First-principles data

Calculations on cubic TiFe (Pm3̄m) with RPBE yield a formation energy per atom of -0.4 eV/atom. Experiment gives TiFe (Pm-3m) a formation enthalpy of -45 kJ/mol (at 298 K, by solution calorimetry).

With PBEsol, we obtain for strontianite (strontium carbonate) a lattice parameter along the a axis of 5.965 Å, a cell parameter along the b axis of 5.091 Å and a lattice parameter c of 8.395 Å. When it is measured, a = 6.023 Å (powder X-ray diffraction, on the paper's own axes).

Calculations on L21 Ni₂TiIn with revPBE yield a local spin moment on Ni of 0.00 Bohr magnetons and a local spin moment on Ti of 0.00 Bohr magnetons.

With BEEF-vdW, we obtain for filled skutterudite CaFe₄Sb₁₂ a cell volume per atom of 23 Å³/atom.

Calculations on orthorhombic silicon disulfide with HSE06 yield a computed minimum vertical gap between the valence and conduction bands of 4.69 eV.

With r2SCAN0, we obtain for tetragonal SrAuSi₃ (I4mm) a cell volume per atom of 19 Å³/atom.

With HSE06, we obtain for manganese aluminate spinel a formation energy per atom of -2.8 eV/atom. In the lab, it shows a formation enthalpy of -2100.4 kJ/mol (cubic, 298 K).

Calculations on bismuthinite (bismuth sulfide) with vdW-DF3-opt2 yield an isotropic modulus of rigidity of 20.3 GPa, an aggregate Young's modulus of 51.9 GPa, a ν_iso of 0.277, an elastic constant C11 of 50.0 GPa, an elastic constant C12 of 25.4 GPa and an elastic constant C13 of 21.7 GPa. Measurements on it find a Young's modulus of 41.5 GPa.

Calculations on calcite calcium carbonate with r2SCANh yield a computed band gap of 6.8 eV.

Calculations on triclinic Ba₆Al₄(B₆O₁₃)(B₆O₁₄)(BO₃)₂ (P1̄) with LDA yield a cell volume per atom of 12 Å³/atom. Experiment gives it a volume of 12.44 Å³/atom (290 K, diffraction).

Calculations on monoclinic Li₂MoO₃(TeO₃) (P2₁/c) with r2SCANh yield a cell volume per atom of 12 Å³/atom. Measurements on it find a volume of 12.17 Å³/atom (293 K, diffraction).

With rev-vdW-DF2, we obtain for B1 rubidium iodide (remark: without LO-TO splitting) a highest optical phonon frequency at Γ of 79 cm^-1. Measurements on RbI (Fm-3m) find a highest zone-centre phonon of 76 cm⁻¹ (film, far-infrared transmission).

Calculations on tetragonal lead fluorobromide (PbBrF) (P4/nmm) with BEEF-vdW yield an elastic constant C33 of 11.0 GPa, an elastic constant C44 of 9.3 GPa and an elastic constant C66 of 20.5 GPa.

With PBE0, we obtain for Bi7O5F11 (C2) (remark: it relaxed far from the starting structure) a formation energy per atom of -2.0 eV/atom.

Calculations on K3Cr2P3S12 (P21/c) with HSEsol (remark: it relaxed far from the starting structure) yield a computed band gap of 3.1 eV.

Calculations on tetragonal ytterbium orthovanadate (YbVO₄) (I4₁/amd) with RPBE yield a lattice parameter along the a axis of 7.238 Å and a lattice parameter c of 6.356 Å. Experimentally, it has a = 7.02, c = 6.23 Å (ZrSiO4 type).

With PBEsol, we obtain for Cs2CuNbSe4 (Fddd) a lattice parameter along the a axis of 5.724 Å, a cell parameter along the b axis of 14.453 Å and a lattice parameter c of 25.179 Å. As measured, it has a = 5.804, b = 14.486, c = 25.418 Å (293 K, diffraction, on the paper's own axes).

Calculations on PbVO2(SeO3)F (Pbca) with MS2 yield a lattice parameter along the a axis of 8.161 Å, a cell parameter along the b axis of 12.926 Å and a lattice parameter c of 9.856 Å. When it is measured, a = 8.147, b = 13.026, c = 9.812 Å (293 K, diffraction, on the paper's own axes).

With r2SCANh, we obtain for orthorhombic Pd₂Ga (Pnma) a cell volume per atom of 15 Å³/atom. In the lab, it shows a volume of 14.43 Å³/atom (295 K, diffraction).

With HSE06+D3, we obtain for CeRhAs (Pnma) a cell volume per atom of 20 Å³/atom. As measured, it has a volume of 19.92 Å³/atom (diffraction).

Calculations on monoclinic Tl₂BiP₂S₇ (C2/c) with PBE0 yield a cell volume per atom of 28 Å³/atom. As measured, it has a volume of 25.30 Å³/atom (175 K, diffraction).

Calculations on tetragonal bismuth oxychloride (P4/nmm) with revPBE (remark: it relaxed far from the starting structure) yield a cell volume per atom of 26 Å³/atom. Measurements on it find a volume of 18.59 Å³/atom (diffraction).

With PBE, we obtain for A15 niobium-germanium (Pm3̄n) a lattice parameter along the a axis of 5.163 Å. In experiments on it, a = 5.133 Å (A15).

With PBEsol, we obtain for CsYTe3O8 (R-3) a computed band gap of 3.3 eV.